We ran optB88-vdW on Co2GaAl (space group P4/mmm) and found that its theoretical band-gap energy is 0.0 eV.

Experiment gives unstrained PbSeO3 (P21/m) a volume of 15.93 Å³/atom (diffraction). When molybdomenite (PbSeO₃) (+1% uniaxial strain along [100]) is calculated with rev-vdW-DF2, the volume per atom is 16 Å3/atom.

When Cu3Co (space group Fm-3m) is calculated with DFT-PBE (remark: not the ground state), the largest on-site spin moment is 1.461 μB, the isotropically averaged Drude plasma energy is 5.903 eV and the orientationally averaged ρλ figure of merit is 7.048 10⁻¹⁶ Ω m².

We ran PBE+D3(BJ) on trigonal In₃GaSe₃S (space group P3m1) (+1% biaxial strain in the (0001) plane) and found that its elastic strain energy is 1.246 meV per atom and its average in-plane stress (tensile positive) is 0.813 GPa.

We ran DFT-HSE06 on monoclinic NaLi₃H₈N₄ (space group C2) (at 4.5 GPa) and found that its theoretical band-gap energy is 4.8 eV.

We ran PBEsol0 on cubic Cs₄SnS₄ (space group P-43m) and found that its theoretical direct band gap is 3.856 eV.

When In2Ga3As5 (space group R3m) (-1% biaxial strain in the (0001) plane) is calculated with DFT-PBE, the ε_zz (z normal to the (0001) plane) is 0.495 %.

When KBr (Fm-3m) is measured, the static permittivity is 4.52 (4.2 K). When rock-salt KBr (space group Fm-3m) is calculated with DFT-PBE, the static k value is 6.

When tetragonal Cd₂ZnS₂Se (space group I-4m2) (-1% biaxial strain in the (001) plane) is calculated with Stillinger-Weber (force field), the volume per atom is 24 Å3/atom.

We ran WC on K2NaCl3 (space group I4/mmm) (-2% biaxial strain in the (001) plane) and found that its theoretical direct band gap is 4.903 eV.

When B32 LiAl (at 7.5 GPa) is calculated with DFT-PBEsol, the volume per atom is 14 Å3/atom.

We ran DFT-PBEsol on Ca2ZrTiO6 (space group P4mm) and found that its incompressibility is 109 GPa.

We ran DFT-PBEsol on monoclinic CdSnGe₂O₇ (space group C2) (-1.6% biaxial strain in the (001) plane) and found that its effective mass of electrons is 0.24 m_0.

When tetragonal TiNbC₂ (space group P4/mmm) is calculated with SCAN, the density of states N(E) averaged over approximately E_F ± 0.2 eV is 0.304 states/eV per atom and the average electron speed at the Fermi level is 6.626 10⁵ m/s.

When tetragonal KNa₂SbCl₆ (space group P4/m) is calculated with DFT-PBE, the formation energy per atom is -1.4 eV atom⁻¹.

When rhombohedral NaSbO₂ (space group R-3m) is calculated with DFT-PBEsol, the Voigt–Reuss–Hill shear modulus is 40.92 GPa, the E_VRH is 104.7 GPa, the highest phonon frequency at q = 0 for the cell used in the calculation is 420.0 cm^-1, the Voigt-Reuss-Hill Poisson ratio ν_VRH is 0.280, the longitudinal sound speed in the polycrystalline material is 5.082 km/s and the transverse acoustic velocity v_T in polycrystalline form is 2.811 km/s.

We ran DFT (LDA) on trigonal Ta₂Zr₃MoC₆ (space group P3m1) and found that its density of states N(E) averaged over approximately E_F ± 0.4 eV is 0.309 states/eV per atom.

We ran Stillinger-Weber (force field) on rhombohedral Zn₂SeTe (space group R3m) (-3% biaxial strain in the (0001) plane, other dimensions held) and found that its lowest optical phonon frequency at Γ (imaginary shown as negative) is 76.32 cm^-1.

When orthorhombic Ge₄Si (space group Imma) (-0.75% biaxial strain in the (010) plane) is calculated with DFT-PBEsol, the volume per atom is 22 Å3/atom.

When trigonal Hf₂MoN₃ (space group P-3m1) is calculated with DFT (LDA) (remark: doubtful: it includes the strain energy of another functional's geometry), the formation energy per atom is -1.6 eV atom⁻¹.

When hexagonal BN (space group P-6m2) (+2% biaxial strain in the (0001) plane) is calculated with rev-vdW-DF2 (remark: doubtful), the hole effective mass (harmonic mean over directions) is 0.946 m_0.

When a 2D slab of TiSn₂Se₆ (+3% uniaxial strain along a shortest lattice vector, other dimensions held) is calculated with DFT-PBE, the elastic strain energy is 2.807 meV per atom and the uniaxial stress (tension positive) is 1.030 N/m.

We ran revPBE on Pb2SnNbO6 (space group P4/mmm) (at 12 GPa) and found that its theoretical band-gap energy is 0.0 eV.

When monoclinic HfTi₂TaSi₈ (space group Pm) is calculated with DFT-r2SCAN, the formation energy per atom is -0.5 eV atom⁻¹.